First-principles data

With r2SCAN, we obtain for Fe₂Co₃Si (iron cobalt silicide) (space group Cmmm) a heat of formation of -0.3 eV per atom.
With r²SCAN+rVV10, we obtain for SrLi₂SiSe₄ (space group I-42m) a heat of formation of -1.4 eV per atom.
In the lab, YAs (Fm-3m) shows a formation enthalpy of -324 kJ/mol (298 K, thermochemical tables). Calculations on rock salt YAs with r²SCAN+rVV10 yield a heat of formation of -1.8 eV per atom.
Calculations on Ti3SnC2 MAX phase (space group P63/mmc) with r2SCAN yield a heat of formation of -0.9 eV per atom.
Calculations on ScCoSi (scandium cobalt silicide) (space group Pnma) with LDA yield a heat of formation of -1.0 eV per atom.
Calculations on Ni₈PdS₈ (nickel palladium sulfide) (space group Fm-3m) with r2SCAN yield a heat of formation of -0.4 eV per atom.
With r2SCAN, we obtain for MgTi4O8 (space group F-43m) a heat of formation of -3.2 eV per atom.
Calculations on Zr5Au3 (space group P4/mmm) with r2SCAN yield a heat of formation of -0.5 eV per atom.
Measurements on SnCu4S4 (Pnma) find a formation enthalpy of -327.7 kJ/mol (298 K, EMF). Calculations on orthorhombic SnCu₄S₄ with r2SCAN yield a heat of formation of -0.3 eV per atom.
Calculations on SrZrSe3 (space group Pnma) with r2SCAN yield a heat of formation of -1.9 eV per atom.
Calculations on MnCo₅Ga₂ intermetallic (space group P4/mmm) with r2SCAN yield a heat of formation of -0.2 eV per atom.
With r²SCAN+rVV10, we obtain for In₂CuAsS₂ (space group I-4m2) a heat of formation of -0.5 eV per atom.
Calculations on Y₂BC₂ (space group I4/mmm) with r2SCAN yield a heat of formation of -0.6 eV per atom.
With r2SCAN, we obtain for ScO (scandium oxide) (space group Pmmn) a heat of formation of -3.1 eV per atom.
With r²SCAN+rVV10, we obtain for BaTe₃ (barium telluride) (space group P-42₁m) a heat of formation of -1.1 eV per atom.
Calculations on Ra₆Ca₇H₂₆ (radium calcium hydride) (space group C2/m) with r2SCAN yield a heat of formation of -0.5 eV per atom.
Calculations on Bi₂Sn₂S₅ (bismuth tin sulfide) (space group P-3m1) with r²SCAN+rVV10 yield a heat of formation of -0.4 eV per atom.
Calculations on Zn₄BeS₅ (zinc beryllium sulfide) (space group I-4m2) with r2SCAN yield a heat of formation of -1.0 eV per atom.
With vdW-DF-cx, we obtain for InAsTe3 (space group R3m) a heat of formation of -0.1 eV per atom.
Calculations on La₂Ni₄AlSi₃ (lanthanum nickel aluminum silicide) (space group P-4m2) with r2SCAN yield a heat of formation of -0.7 eV per atom.
Calculations on SiI₂Br (space group C2/m) with r²SCAN+rVV10 yield a heat of formation of -0.5 eV per atom.
Calculations on Ir2InB2 (space group I4/mmm) with r2SCAN yield a heat of formation of -0.2 eV per atom.
Calculations on Ni₆AlGe (nickel aluminum germanide) (space group Fm-3m) with r2SCAN yield a heat of formation of -0.3 eV per atom.
With r2SCAN, we obtain for Ba5Y8Mn4O21 (space group I4/m) a heat of formation of -3.2 eV per atom.
Calculations on Al₃Si₂P₃ (space group R3m) with r2SCAN yield a heat of formation of -0.4 eV per atom.
With r2SCAN, we obtain for NaCaYCdF8 (space group I-4m2) a heat of formation of -3.7 eV per atom.
Calculations on olivine-type Ca₂GeO₄ with r2SCAN yield a heat of formation of -2.8 eV per atom.
With r2SCAN, we obtain for Co₅O₈ (cobalt oxide) (space group F-43m) a heat of formation of -1.2 eV per atom.
Calculations on K₃FeO₃ (potassium iron oxide) (space group C2/m) with r²SCANh yield a heat of formation of -1.7 eV per atom.
Calculations on Zn₂SnS₄ (zinc tin sulfide) (space group I-42m) with r2SCAN yield a heat of formation of -0.7 eV per atom.
With r2SCAN, we obtain for NaAgCdSe₂ (sodium silver cadmium selenide) (space group P3m1) a heat of formation of -0.7 eV per atom.
Calculations on TbCoSn2 (space group P21/m) with r2SCAN yield a heat of formation of -0.4 eV per atom.